First-principles data

r2SCAN shifted to the HSE06 gap run on Li2BeB2O5 [C2/c] finished: zero-frequency electronic refractive index = 1.58, ion-clamped dielectric constant = 2.51, optical constant n at 589 nm = 1.60, long-wavelength birefringence = 0.090, 589 nm birefringence = 0.092, V_d = 79
r2SCAN+rVV10 shifted to the HSE06 gap run on C12H20Cl8N2Ni3O2 [P-1] finished: zero-frequency electronic refractive index = 1.73, ion-clamped dielectric constant = 3.01, optical constant n at 589 nm = 1.77, long-wavelength birefringence = 0.133, 589 nm birefringence = 0.143, V_d = 33
r2SCAN shifted to the HSE06 gap run on magnesium tantalate (MgTa2O6) [Pmn2_1] finished: zero-frequency electronic refractive index = 2.10, ion-clamped dielectric constant = 4.43, optical constant n at 589 nm = 2.16, long-wavelength birefringence = 0.073, 589 nm birefringence = 0.081, V_d = 28 [measured: MgTa2O6 (P42/mnm): refractive index = 2.18 (along c, direct focusing in a polarizing microscope)]
r2SCAN shifted to the HSE06 gap run on Rb2Ag4S3 [C2/m] finished: zero-frequency electronic refractive index = 2.51, ion-clamped dielectric constant = 6.30, optical constant n at 589 nm = 2.66, long-wavelength birefringence = 0.238, 589 nm birefringence = 0.204, photon energy hν at the 1 per micron onset of direct absorption = 0.97 eV